Task: estimate the ωB97M-V//ωB97X-D3(BJ) result for the gas-phase dissociative ionization e⁻ + pyrrolidine → C4H8N⁺ (SMILES [CH]1CCCN1) + H + 2 e⁻.
Answer: Eth (thermochemical, 0 K) 9.02 eV

Task: estimate the optB88-vdW//rev-vdW-DF2 result for the surface reaction Mo(NH3)F6(ads) → Mo(NH2)F6(ads) + H(ads) on the Mo/N-terminated (001) plane of β-Mo2N (remark: this method puts whole depositions too far uphill).
Answer: reaction energy E_rxn, non-interacting separate adsorbates 0.28 eV

In experiments on RhGa3 (P42/mnm), a = 6.481, c = 6.527 Å (powder XRD).
Task: estimate the r2SCAN meta-GGA result for RhGa3 (P42/mnm).
Answer: lattice parameter a 6.482 Å and lattice constant c 6.580 Å

Q: What does PBEsol + harmonic transition-state theory on rescaled r²SCAN geometries and vibrations give for H_i migration in RuTi (Pm-3m) (quantum tunnelling not included) (remark: not checked against measurements)?
A: The log10 of the diffusion coefficient in m²/s at 100 °C is -10.9, the log10 of the diffusion coefficient in m²/s at 400 °C is -9.0, the log10 of the diffusion coefficient in m²/s at 800 °C is -8.2, the effective activation energy of diffusivity, −kB d(ln D)/d(1/T), at 400 °C is 0.31 eV and the log10 D0 (D0 in m²/s, T = 400 °C) is -6.7.

Task: estimate the r²SCAN+rVV10 result for atomic Cl on mono-H-terminated Si(110) (0.80/nm² coverage) (remark: a bond of the surface opens).
Answer: Q_Bader(adsorbate), net -0.78 e, ΔE_vac on adsorption 0.35 eV and adsorbate spin magnetic moment from Hirshfeld partitioning (absolute value) 0.02 μB

Q: What does PBE0-D3(BJ)//ωB97X-D3(BJ) give for the gas-phase dissociation InMe(nBu) → In(nBu) + CH3 (remark: not checked against measurements)?
A: The bond dissociation energy D_0 is 1.16 eV.

Task: estimate the r²SCAN+rVV10 result for the reaction PH3(g) → PH2* + H* (dissociative adsorption; PH2 goes to the Si atom and H to the C atom) at the two atoms of one dimer (bare Si and bare C) on clean (001) surface of silicon with 2×1 periodicity (lateral cell area of 2.36 nm²).
Answer: transition-state interatomic distance of the P–Si bond made in the reaction 2.29 Å, transition-state interatomic distance of the H–C bond made in the reaction 1.81 Å, transition-state interatomic distance of the P–H bond broken in the reaction 1.52 Å and lower bound on the imaginary frequency of the transition state 1088 1/cm

Task: estimate the CCSD(T)//ωB97X-D3(BJ) result for the reaction HC3N(g) + e⁻ → NCC⁺(g) + CH(g) + 2e⁻ (parent molecule: cyanoacetylene).
Answer: Eth (thermochemical, 0 K) 19.91 eV

Task: estimate the HISS + transition-state theory with r²SCAN prefactors result for H_i in a-Ga-Zn-O (Ga:Zn = 1:1) (162-atom cell, configuration 6) (remark: a learned potential made the glass; the activation energy is too high, to judge by measurements).
Answer: log₁₀ D_eff (cm² s⁻¹) at 100 °C, accounting for trapping in charge state -1, with the Fermi level at the conduction-band minimum -19.6, log₁₀ D_eff (cm² s⁻¹) at 200 °C, accounting for trapping in charge state -1, with the Fermi level at the conduction-band minimum -15.9, log₁₀ D_eff (cm² s⁻¹) at 300 °C, accounting for trapping in charge state -1, with the Fermi level at the conduction-band minimum -13.5 and log₁₀ D_eff (cm² s⁻¹) at 400 °C, accounting for trapping in charge state -1, with the Fermi level at the conduction-band minimum -11.8

Q: What does BEEF-vdW on rev-vdW-DF2 geometries give for an ordered monolayer of the phosphonic acid C12H24F3O3P (R-PO(OH)2 → RPO3H* + ½ H2, R = 12,12,12-trifluorododecyl) on clean Ru(0001) single-crystal surface (Γ = 3.17 molecules nm⁻², 1/cell) (remark: not checked against measurements)?
A: The reaction energy per molecule relative to the uncoated surface and gas-phase molecules (negative = favorable) is -2.37 eV and the Φ_bare is 5.23 eV.

Task: estimate the LAK + Boltzmann transport result for CsCl-type RuAl(100), Ru termination, smooth bare surface (primitive in-plane cell) (remark: the same calculation in r2SCAN missed its lab check on pure metals).
Answer: diffusivity of surface scattering, 1 - p (0 if perfectly specular) 0.031, (ρ_film − ρ0)·t/2 for a thick film with two identical surfaces 0.26 μΩ cm nm, fraction of drift momentum lost in electron scattering, 1 - p, before relaxation (0 if specular) 0.015 and Δρ·d per surface, thick-film limit, p = 0 8.22 μΩ cm nm

Task: estimate the HSE06-D3(BJ)//r²SCAN+rVV10 result for the etch step (*O)SiF3 + SF4(g) → *OSF3 + SiF4(g) (SF4 breaking the last Si-O back bond; once the site has reacted with 2 HF) on α-cristobalite SiO2(101) with 4.9 single silanols per nm² (1.63 nm² cell) (remark: not checked against measurements; a better way to the gas may need less).
Answer: desorption energy E_des of the volatile product 0.23 eV

Q: What does r2SCAN meta-GGA give for Zr at an Ta site in a-TaN (mean of the per-site values) (remark: a learned potential made the glass)?
A: The Bader charge of Zr is 1.84 e, the QTAIM atomic volume of Zr is 11.8 Å^3, the m_Zr is 0.0 μB and the nearest-neighbour distance from Zr is 2.12 Å.

Q: What does PBE0-D3(BJ) on r²SCAN+rVV10 geometries give for one NH3 molecule in amorphous Si4O5N2 (remark: not checked against measurements; a learned potential made the glass; in some cells a lower path may be missing, or one of the path's saddles is unconfirmed, so the barrier may be too low)?
A: The median activation energy of permeability for 5 model cells (peak of the lowest-barrier path across the glass, gas-phase reference) is 0.94 eV and the median diffusion barrier over 5 cells (highest point on the lowest-barrier path through the glass, relative to the lowest-energy site) is 2.03 eV.

Task: estimate the transition-state theory on optB88-vdW//r²SCAN+rVV10 result for methylsilane adsorbed on bare Si0.5Ge0.5(100), with buckled dimers (p(2×2)) (1.22 nm² cell) (remark: not checked against measurements; one random arrangement of the alloy).
Answer: Arrhenius Ea for molecular desorption at 250 °C 0.47 eV, 150 °C rate constant for desorption as the intact molecule, as log10(k/s⁻¹) 10.0, 250 °C rate constant for desorption as the intact molecule, as log10(k/s⁻¹) 11.1, 350 °C rate constant for desorption as the intact molecule, as log10(k/s⁻¹) 11.8 and 450 °C rate constant for desorption as the intact molecule, as log10(k/s⁻¹) 12.3

Q: What does ωB97M-V//ωB97X-D3(BJ) give for the gas-phase ion-pair formation e⁻ + ZrCl3(OtBu) → ZrCl2(OtBu)⁺ + Cl⁻ + e⁻ (remark: not checked against measurements)?
A: The Eth (thermochemical, 0 K) is 8.37 eV.

Task: estimate the B2GP-PLYP-D3(BJ)//ωB97X-D3(BJ) result for the dissociation of gaseous CF3CH=CHCF3 into CF3CHCCF3 and H (parent molecule: (E)-1,1,1,4,4,4-hexafluoro-2-butene) (remark: not checked against measurements).
Answer: bond dissociation energy D_0 4.87 eV

Q: What does r2SCAN meta-GGA give for Zr5AlSb3 (P63/mcm) (r²SCAN geometry)?
A: The a-axis ρ₀λ figure of merit in the constant-mean-free-path approximation is 32.1 ×10⁻¹⁶ Ω m², the (ρ₀λ)_c, constant mean free path is 27.9 ×10⁻¹⁶ Ω m² and the ρλ product (constant mean free path, from the direction-averaged conductivity) is 30.6 ×10⁻¹⁶ Ω m².

Q: What does r²SCAN ΔSCF on r²SCAN+rVV10 geometries give for a C atom (in C9H9O3Ru; bonded to 2 H, C and Ru; C-C 1.43 Å, C-Ru 2.18 Å) of the adsorbed product of the step Ru(dmbd)(CO)3 → C9H9O3Ru* + H* (Ru(dmbd)(CO)3 dissociates at a C-H bond of one of the diene's methyls; dmbd = 2,3-dimethylbutadiene) on uncovered (111) face of platinum (adsorption density 0.94 nm⁻²) (remark: its lab check passed, but had no case like this; the program warned about the relaxation's electronic state; the product may have lower forms; a charge-transfer final state, so the main line may lie higher)?
A: The binding energy of the C 1s photoemission line (zero at the Fermi level, calibrated using one measured line) is 283.91 eV.

Task: estimate the DFT-LDA result for wurtzite ZnO doped with 25% Be on the cation sites ((0001) film, biaxial strain ε = 0%, one Zn36Be12O48 quasirandom cell, no domain walls) (remark: not checked against measurements).
Answer: piezoelectric tensor component e33 1.16 C/m2, piezoelectric tensor component e31 -0.62 C/m2, piezoelectric tensor component e15 -0.46 C/m2 and thin-film piezoelectric stress constant e31,f (clamped) -1.14 C/m2

Task: estimate the ωB97M-V/SMD//B3LYP-D4 result for the seventh transition state in the aqueous cleavage of the Si-N bond of Si(NH2)2F-NHSiH3 (a cluster model of silicon nitride) by H2O2 (keeping its O-O bond) (3 further explicit waters, etchant at 1 mol/L, associative path; at this point: H transfer).
Answer: bond order (Wiberg) of the Si–N linkage to the departing fragment 0.44, IAO charge on the central Si atom 1.78 e and leaving-nitrogen IAO charge -0.93 e

Task: estimate the RPBE on r²SCAN geometries result for vacancy-mediated migration of Cu in Mo2C (molybdenum hemicarbide) (Pbcn) (replacing molybdenum, paired with a molybdenum vacancy, with a < c < b) (remark: the same calculation in r2SCAN missed its lab check).
Answer: diffusion activation energy at constant vacancy concentration 2.47 eV

Q: What does HSE06 hybrid DFT give for Fe on Si's site in Si2N2O (Cmc21) (charge -2, spin 2, about C1 symmetry, nucleus: Fe with 1 O at 1.88 Å and 3 N at 1.98 Å, part of the defect and with the most spin) (remark: transition-metal guests' couplings missed their lab check; the orbital term is left out, and may be large)?
A: The smallest-magnitude eigenvalue of the iron-57 hyperfine A-tensor is -5.43 MHz, the principal value of A(⁵⁷Fe) with the middle absolute value is -18.1 MHz, the largest-magnitude principal value of the ⁵⁷Fe hyperfine tensor is -25.2 MHz and the core-electron contribution to the iron-57 contact hyperfine constant is -29.5 MHz.

Q: What does r²SCAN+rVV10 give for SiH3(NiPr2) on non-crystalline Si3N4 with surface densities of 4.3 NH2 and 4.3 NH per nm² (adsorbed without dissociation, 0.86/nm²) (remark: one small patch, and a learned potential made the glass; the surface is metastable, as it has a lower form)?
A: The Q_Bader(adsorbate), net is -0.01 e and the ΔE_vac on adsorption is -0.06 eV.